ordered Sc₀.₂₅Ga₀.₂₅Al₀.₅N in P3m1, P3m1-type order, 20% pairs of dissimilar atoms / LDA / calculated VBM–CBM gap: 2.90 eV
ZnTe in F-43m, -2% biaxial strain in the (110) plane / GW (G₀W₀@PBE) / calculated VBM–CBM gap: 1.99 eV [measured: unstrained ZnTe (F-43m): band gap 2.3 eV (bulk)]
Ba₂O₆ScTa in P4/mmm / HSE06 / calculated VBM–CBM gap: 2.39 eV [measured: Ba2O6ScTa (Fm-3m): band gap 4.66 eV (powder, diffuse reflectance)]
As₂CdO₆ in P3̄1m, under biaxial strain of +1.5% in the (0001) plane, other dimensions fixed / LAK / calculated VBM–CBM gap: 2.75 eV
CdS₂Sn₄Te₃ in I4mm, at 1 GPa / LDA / calculated VBM–CBM gap: 0.00 eV
ordered CdS₀.₅Se₀.₅ in P3m1, uniaxial strain ∥ [112̄0]: +0.5% / PBE0@PBE / calculated VBM–CBM gap: 2.32 eV
ordered Ba₀.₅Ca₀.₅SnO₃ in I4̄2m / r2SCANh / calculated VBM–CBM gap: 3.16 eV
NbO₈Ti₃ in C2/m, under biaxial strain of +2.4% in the (100) plane, other dimensions fixed / BLYP / calculated VBM–CBM gap: 0.00 eV
ordered Sn₀.₁Si₀.₉ in I4̄ / GLLB-SC / calculated VBM–CBM gap: 1.09 eV
ordered Cd₀.₂₅Zn₀.₇₅Te in Amm2, uniaxial strain ∥ [001]: +2.4% / AM05 / calculated VBM–CBM gap: 1.06 eV
LiIrGa2 in Fm-3m / BLYP / calculated VBM–CBM gap: 0.00 eV [measured: band gap 0 eV (a metal, no gap)]
Mo4Nb2N3 in C2/m / PBE / calculated VBM–CBM gap: 0.00 eV